DFT results

monoclinic FrAgF5 [No. 12] by DFT-HSE06 -> volume 20 Å³/atom
trigonal In2Ga4PBi5 [No. 156] by r2SCAN+SOC -> volume 32 Å³/atom
LiAgF2 [R-3m] by vdW-DF2 -> volume 13 Å³/atom
YBr3 [R-3] by rVV10 -> volume 34 Å³/atom
zircon-type HfSiO4, +3% biaxial strain in the (001) plane by OFR2 -> volume 11 Å³/atom [lab value: unstrained HfSiO4 (I41/amd): volume 10.73 Å³/atom (diffraction)]
monoclinic Rb4AuBr2Cl [No. 10] by PET-OMAD-S (machine-learned potential) -> volume 39 Å³/atom
stannite Cu2ZnGeSe4 by DFT-r2SCAN -> volume 22 Å³/atom [lab value: volume 21.73 Å³/atom (diffraction)]
hexagonal YTeH [No. 187], -1.2% uniaxial strain along [0001] by DFT-r2SCAN -> volume 19 Å³/atom
SrCdAsI [R-3m], -2% biaxial strain in the (0001) plane by HSE06+D3(BJ) -> volume 30 Å³/atom
Mg3BN3 [P4/mmm], -1.2% uniaxial strain along [110] by MS1 -> volume 11 Å³/atom [lab value: unstrained Mg3BN3 (P63/mmc): volume 12.46 Å³/atom (diffraction)]
orthorhombic Ta4Pd5Pt [No. 65] by r2SCAN+rVV10 -> volume 16 Å³/atom
CsSrH2F [P4/mmm], at 0.5 GPa by PET-MAD-S 1.6 (machine-learned potential) -> volume 22 Å³/atom
AuCuAg [P3m1] by DFT-HSE06 -> volume 16 Å³/atom
rhombohedral Ga2Al5As2Sb5 [No. 160], +1.2% uniaxial strain along [0001] by DFT-PBEsol -> volume 27 Å³/atom
rhombohedral Ag5In [No. 155] by r2SCAN-L -> volume 18 Å³/atom
hexagonal CdTe [No. 194] by DFT-r2SCAN -> volume 29 Å³/atom [lab value: CdTe (F-43m): volume 34.01 Å³/atom (diffraction)]